DFT results

At the PW91 level, a (001) film of TeO2 (about 9 Å thick, with Se for the outermost Te) shows a computed smallest direct gap of 2.574 eV.

According to DFT (PBE), the HfSiO4(110) surface (F-43m) (5.8 Å thick film) has a computed smallest direct gap of 4.569 eV.

At the DFT (PBE) level, the InGaAlAs3(11-20) surface (P3m1) (4.2 Å thick film) shows a computed smallest direct gap of 1.801 eV.

At the PBE0 level, ordered In0.6Ga0.4P0.6As0.4 (Imm2) shows a computed smallest direct gap of 2.014 eV.

At the DFT (PBE) level, the ordered In0.5Ga0.5Sb(11-20) surface (P3m1) (8.9 Å thick film) shows a computed smallest direct gap of 1.143 eV. Experimentally, bulk In0.5Ga0.5Sb (alloy, F-43m) has a band gap of 0.43 eV.

According to PBE+D3(BJ), the (11-20) surface of MgZnO2 (R3m) (9.7 Å film) has a computed smallest direct gap of 2.139 eV. Experimentally, MgZnO2 (alloy, P63mc) has a band gap of 4.5 eV (film).

According to LAK, ordered MoS1.5Se0.5 (P21/m) has a computed smallest direct gap of 1.518 eV.

At the PBE+D3(BJ) level, the RbLiO(11-20) surface (P63/mmc) (6.8 Å thick film) shows a computed smallest direct gap of 0.925 eV.

According to DFT-LDA, the (100) surface of ScIn2N3 (Cmc21) (5.3 Å film) has a computed smallest direct gap of 0.968 eV.

According to PBE0@PBE, the B1 MgTe(110) surface (12.5 Å thick film) has a computed smallest direct gap of 1.957 eV. In experiments on bulk MgTe (F-43m), the band gap is 3.5 eV (quoted in the Experimental column of Table 1).

At the r2SCAN meta-GGA level, ScGe2SbSe5 (P3m1) shows a computed smallest direct gap of 0.760 eV.

At the HSE06 hybrid DFT level, Be3ZnS2Se2 (R3m) shows a computed smallest direct gap of 3.866 eV.

According to HSE06 hybrid DFT, the ordered AlP0.5As0.5(11-20) surface (R3m) (7.9 Å thick film) has a computed smallest direct gap of 2.283 eV.

At the HSE06@PBE level, GeSi5 (P3m1) shows a computed smallest direct gap of 2.097 eV.

According to HSE06@PBE, the (11-20) surface of InGaN2 (P3m1) (5.0 Å film) has a computed smallest direct gap of 1.624 eV. Measurements on In0.5Ga0.5N (alloy, wurtzite, P63mc) find a band gap of 1.75 eV (film, 295 K, optical absorption).

At the DFT (PBEsol) level, the Ca3S2Se(11-20) surface (P-6m2) (6.0 Å thick film) shows a computed smallest direct gap of 1.933 eV.

According to revPBE, the Si(001) surface (C2/m) (20.4 Å slab, dangling bonds saturated with H) has a computed smallest direct gap of 0.842 eV. Measurements on bulk Si (Fd-3m) find a smallest direct gap of 3.4 eV (298 K, at Γ).

At the DFT-LDA level, MoSSe (Cm) shows a computed smallest direct gap of 1.345 eV.

According to DFT (PBE), the OsSbSe(100) surface (P21/c) (11.7 Å thick film) has a computed smallest direct gap of 0.320 eV.

At the HSE06@PBE level, a (001) slab of ZnF2 (thickness ~8 Å, Cd replacing the outermost Zn atoms) shows a computed smallest direct gap of 5.415 eV.

According to rev-vdW-DF2, a sheet of WMoO6 (Pmc21) (2 layers) has a computed smallest direct gap of 1.628 eV.

According to DFT (PBEsol), the BAlNP(11-20) surface (R3m) (9.5 Å thick film) has a computed smallest direct gap of 1.226 eV.

At the RPBE level, Si5C3Ge2 (C2) shows a computed smallest direct gap of 0.613 eV.

According to PBE+D3, the ordered AlP0.2As0.8(11-20) surface (R3m) (6.0 Å thick film) has a computed smallest direct gap of 0.342 eV.

According to HSE06@PBE, zinc-blende BAs has a computed smallest direct gap of 4.071 eV. Experiment gives it a smallest direct gap of 4.12 eV (298 K, ellipsometry).

At the vdW-DF-C09 level, the CdPbSSe(11-20) surface (R3m) (8.2 Å thick film) shows a computed smallest direct gap of 1.701 eV.

According to DFT (PBE), the CuPt-ordered GaP0.5As0.5(11-20) surface (R3m) (8.0 Å thick film) has a computed smallest direct gap of 1.503 eV. As measured, GaP0.5As0.5 (alloy, F-43m) has a smallest direct gap of 2.04 eV (polycrystal, 1e+17 carriers per cm³, 300 K, electroreflectance).

According to DFT (PBE), the (0001) surface of Sc2O3 (P-3m1) (11.1 Å film) has a computed smallest direct gap of 3.966 eV. In experiments on bulk Sc2O3 (cubic, Ia-3), the band gap is 6.0 eV.

According to DFT (PBEsol), the Ba2LaNbO6(010) surface (C2/m) (6.1 Å thick film) has a computed smallest direct gap of 2.824 eV.

At the HSE06@PBE level, a (110) slab of InSb (thickness ~9 Å, As replacing the outermost Sb atoms) shows a computed smallest direct gap of 1.080 eV.

At the DFT (PBEsol) level, the (0001) surface of beta-Ge3N4 (P63/m) (7.7 Å film) shows a computed smallest direct gap of 0.757 eV.

At the DFT-LDA level, the InGaO3(0001) surface (R-3) (18.8 Å thick film) shows a computed smallest direct gap of 1.608 eV. In the lab, bulk InGaO3 (β-Ga2O3 type, C2/m) shows a band gap of 3.3 eV (approximate).